Simulation summary

Sb2S5 in P21212 by r2SCAN+rVV10 -> E_f -0.2 eV/atom
Ti3Ru3SiP2(21-31) surface in P-62m by r2SCAN+rVV10 -> surface energy γ 2.5 J/m²
Ni6Si2B(11-20) surface in P-62m, nonmagnetic calculation by GGA-PBEsol -> surface energy γ 2.5 J/m²
BaLu2PdO5 in Pnma by r²SCAN -> ρ 8.99 g cm⁻³, cohesive energy (E_coh) 6.13 eV/atom
Ag3AuIn2Ga2Te8 in P-4 by strained cells' stresses (r2SCAN+rVV10) -> P-wave modulus M as provided to AMSET 70 GPa
Tl4Ge7S3 in P-3m1 by r2SCAN+rVV10 -> incompressibility 35 GPa
Sr4As2O in I4/mmm by r2SCANh -> E_f -1.9 eV/atom
BeSnP2 in I-42d by HSE06 -> calculated smallest direct band-gap energy Eg,dir 1.77 eV
orthorhombic BeSiN2 in Pna21 by r2SCAN+rVV10 -> V/N 8 Å³/atom [observed: volume = 8.36 Å³/atom (diffraction)]
Ag2MgSiS4 in I-4 by r2SCANh -> E_f -0.8 eV/atom
CsI2Cl5 in P-1 by r2SCAN+rVV10 -> magnetization M 0.0 μB/atom
Li3Ti8Co3Ni6Sn8 in R3m by r2SCAN+rVV10 -> magnetization M 0.0 μB/atom
GaAl4As5 in R3m, temperature: 300 by Boltzmann equation in r2SCAN -> lattice thermal conductivity (κxx + κyy + κzz)/3 at 300 K in r2SCAN 48.4 W/(m·K), smallest principal value of the lattice thermal conductivity tensor at 300 K from the Boltzmann transport equation with r²SCAN 33.16 W/(m·K), lattice thermal conductivity anisotropy ratio κ_max/κ_min at 300 K (BTE, r2SCAN) 1.69, average relative linewidth ⟨Γ/ω⟩ at 300 K from the r2SCAN phonon Boltzmann equation 0.30 %, ratio of coherence conductivity κc to total lattice thermal conductivity κL at 300 K (BTE with the r2SCAN functional) 0.00 %
La4Si3 in I-43d, (211) surface by r²SCAN -> surface energy γ 1.0 J/m²
BaBiCuSe3 in Pnma by r²SCAN -> incompressibility 43 GPa
MoHS in R3m by r²SCAN -> E_f -0.1 eV/atom